Calculated properties

Formula & Space group & Case & Theory & Remark & Result & expt. \\
\hline
SrFeAl2 & Cmcm & - & MACE-MPA-0 (machine-learned potential) & not the ground state & mean atomic volume 21 Å^3/atom & - \\
HfSe & P63/mmc & at the lattice parameters of TiSe & v2-sregTM & - & electronic DOS in a window of about ±0.2 eV centered on the Fermi energy 0.322 states/eV per atom; Fermi velocity averaged over the Fermi surface 4.707 10⁵ m/s & - \\
Hf2V3Cu & R-3m & - & r2SCAN & - & cell length a 5.017 Å; c-axis lattice parameter 13.02 Å; ρ_calc 10.06 g/cm3; average distance from each atom to its closest neighbor 2.670 Å & - \\
Ag2CuAl4 & R3m & ε_biax = -3% in the (0001) plane, all other strains zero & TASK & - & calculated band gap E_g 0.0 eV & - \\
TaMoSi2C4 & P3m1 & - & HISS & - & electronic DOS in a window of about ±0.2 eV centered on the Fermi energy 0.281 states/eV per atom & - \\
CsAgS3 & C2/c & +2% biaxial strain parallel to (001) & revM06 & - & calculated band gap E_g 4.0 eV & - \\
CrSBr & Pmmn & - & rev-vdW-DF2 & - & largest local spin magnetic moment μ_spin 2.885 Bohr magnetons; magnetocrystalline anisotropy per atom (positive favours an easy axis over an easy plane) -0.028 meV per atom; MCA energy density (+ easy axis, − easy plane) -0.200 MJ/m³; orbital magnetic moment of the most magnetic element -0.010 Bohr magnetons & ordered moment = 3.09 μB (orthorhombic FeOCl-type, for Cr, 1.8 K, neutron powder diffraction) \\
C6H14N4O4Te2 & P-1 & - & HSE06+D3(BJ) & doubtful & m_e* 3.17 m₀ & - \\
SrPd2O6 & P-31m & - & HSE12 & - & calculated band gap E_g 0.0 eV & - \\
Nb3PtO8 & Cm & - & PBEsol+DMFT & - & largest local d moment surviving at long times in the paramagnet 0.218 Bohr magnetons; maximum equal-time d-shell moment 1.420 Bohr magnetons; m*/m_band 1.117 & - \\
InAl5As4P2 & P3m1 & at 6 gigapascals & TM & - & photon energy at which the absorption coefficient reaches 10 μm⁻¹ 3.031 eV; spectral reflectance at 589 nm 29.98 %; refractive index n (λ = 589 nm) 3.420; k (589 nm) 0.003; refractive index n (λ = 193 nm) 1.369; k (193 nm) 2.838 & - \\
Ir2AgZn5 & I4/mmm & on the lattice of Ir2CuZn5 & PBEsol & - & average distance from each atom to its closest neighbor 2.644 Å; average nearest-neighbor distance at the 12-coordinate Ag site 2.649 Å & - \\